MACE-MPA-0 (machine-learned potential) gives NbPtGe [P21/m] (remark: without LO-TO splitting) a highest phonon wavenumber at q = 0 (without LO–TO splitting) of 254 cm-1.

r²SCAN+SOC gives Au8 Ca1 Pd4 [C2/m, #12] a density of states within about 0.4 eV of the Fermi energy of 0.381 states/eV per atom.

DFT-HSE06 gives an In dopant on a P site (site 1 of 2) in CdP2 (cadmium diphosphide) [Pna21, #33] (1 in 32) a calculated maximum gap around the Fermi energy of 1.029 eV and a calculated electronic gap between occupied and empty levels of 1.029 eV. In the lab, undoped CdP2 (phase not stated) shows a band gap of 2.02 eV.

r²SCAN+SOC gives Ge1 Ta1 W1 [P-62m, #189] (remark: doubtful: it includes the strain energy of another functional's geometry) a ΔH_f of -0.15 eV/atom.

SevenNet-l3i5 (machine-learned potential) gives the (001) face of Ni4 Rh3 [I4/mmm, #139] (12.2 Å film) a surface energy per unit area of 1.84 J m⁻².

OFR2 gives NbFeP [Pnma] a density of states within about 0.4 eV of the Fermi energy of 0.478 states/eV per atom.

DFT-r2SCAN gives a Ca dopant on a Ba site in trigonal barium silicide (11.1% Ca) a density of states within about 0.4 eV of the Fermi energy of 0.264 states/eV per atom.

PBEsol+DMFT predicts that Ba3 Fe2 Hf1 O9 [P-3m1, #164] has a largest long-lived d-shell local moment in the paramagnetic state of 3.885 Bohr magnetons and a maximum short-time (τ = 0) d-shell moment of 4.033 Bohr magnetons.

SevenNet-l3i5 (machine-learned potential) predicts that a Mo dopant on a W site in Cr1 Mn4 W1 [F-43m, #216] (1 in 4) has a substitution energy E_sub of -0.06 eV.

DFT-PBEsol predicts that a Pb dopant on an In site (site 2 of 2) in Al1 In3 N4 [Pmm2, #25] (1 in 12) has a calculated maximum gap around the Fermi energy of 0.529 eV and a calculated electronic gap between occupied and empty levels of 0.000 eV.

DFT-r2SCAN predicts that Al1 Pd1 Pt2 Ti3 Zn2 [Amm2, #38] (remark: doubtful: the cells may be in different spin or electronic states, so their differences needn't come from the stated change) has a density of states within about 0.4 eV of the Fermi energy of 0.612 states/eV per atom.

PBEsol+DMFT gives a Cu dopant on a Co site (site 2 of 2) in Co3 Pd1 [I4/mmm, #139] (6.67% Cu) a largest long-lived d-shell local moment in the paramagnetic state of 1.438 Bohr magnetons and a maximum short-time (τ = 0) d-shell moment of 1.824 Bohr magnetons.

r²SCAN+D3(BJ)-ATM+SOC gives the (110) face of Ir1 Mg1 Ru1 Ta1 [F-43m, #216] (6.6 Å film) (remark: doubtful: it includes the strain energy of another functional's geometry) a surface energy per unit area of 2.80 J m⁻².

DFT-HSE06 gives a Mg dopant on a Hg site in HgTe (mercuric telluride) [P3221, #154] (16.7% Mg) a calculated maximum gap around the Fermi energy of 1.489 eV and a calculated electronic gap between occupied and empty levels of 1.489 eV. Measurements on undoped HgTe (zincblende, F-43m) find a band gap of 0.0 eV (298 K, zero-gap, direct).

BLYP predicts that neutral B at an interstitial site in Sn1 Zr2 [I4/mcm, #140] (24-atom cell, Zr-rich) (remark: doubtful: it includes the strain energy of another functional's geometry) has a defect formation enthalpy ΔH_f of 1.10 eV.

TM predicts that Cu substituting for Rh in MoIr2Rh [Cmcm] (1 in 8) (remark: doubtful: it includes the strain energy of another functional's geometry) has a substitution energy E_sub of 1.09 eV.

DFT (LDA) gives the (11-20) face of Ir1 La1 Zn1 [P-6m2, #187] (8.6 Å film) a work function Φ of 3.62 eV.

r²SCAN+rVV10 gives a sheet of Ge2 Se1 Te1 [Pmc21, #26] (2 layers) (remark: doubtful) an ionization potential (IP) of 4.28 eV.

sX-LDA gives MgCd2O3 [Cmc21] a calculated direct gap E_g,dir of 2.112 eV.

DFT-r2SCAN predicts that Ca4Ag2BiSbS8 [C2/m] has a ΔH_f of -1.29 eV/atom.

rev-vdW-DF2 predicts that Ag1 Bi1 P2 Se6 [R-3, #148] has a calculated band gap E_g of 1.11 eV. When it is measured, the band gap is 1.6 eV (an indirect gap, at 20 K, by optical transmission, on a thin flake).

optPBE-vdW gives the (110) surface of Co2ZnSi [P4/mmm] (15.2 Å film) a work function Φ of 5.01 eV.

DFT-r2SCAN gives an In dopant on an Au site in Au1 Ca1 Zn3 [C2/c, #15] (1 in 6) a density of states within about 0.4 eV of the Fermi energy of 0.429 states/eV per atom.

HLE17 predicts that a P dopant on an O site (site 1 of 5) in CoC14N2H18O5 [Pm, #6] (1 in 5) has a total spin magnetic moment of the cell of 4.001 Bohr magnetons and a highest spin moment of any atom of 2.564 Bohr magnetons.

DFT-r2SCAN gives Ca2MgAsSb [Cmc21] a ΔH_f of -1.17 eV/atom.

DFT-HSE06 gives the (11-20) face of Co1 Ru1 Si2 Ta2 [R-3m, #166] (3.9 Å film) a calculated band gap E_g of 0.00 eV.

r²SCAN+SOC predicts that the (100) face of B2 Ir1 La1 Ru1 [I-4m2, #119] (7.8 Å film) has a density of states within about 0.2 eV of the Fermi energy of 0.483 states/eV per atom.

DFT-HSE06 predicts that a neutral As-site vacancy (site 5 of 5) in As5 Ga4 In2 P1 [Cm, #8] (36-atom cell) (remark: doubtful) has a total spin magnetic moment of the cell of 0.500 Bohr magnetons and a highest spin moment of any atom of 0.052 Bohr magnetons.

DFT-r2SCAN predicts that the (100) face of Hf1 N1 Zr2 [Immm, #71] (9.9 Å film) has an average nearest-neighbour interatomic distance of 2.195 Å, a geometric slab thickness excluding atomic radii of 8.616 Å and a shortest interatomic distance of 2.161 Å.

SG4 gives Sr5N2SeS [Cm] an electron band mass of 0.25 mₑ.

DFT-PBEsol predicts that the (110) surface of Sc2NO [C2/c] (9.5 Å film) has a surface energy per unit area of 1.99 J m⁻².

DFT-r2SCAN predicts that the (110) face of Ge1 Pd2 Si1 [P4mm, #99] (9.6 Å film) has a density of states within about 0.2 eV of the Fermi energy of 0.226 states/eV per atom.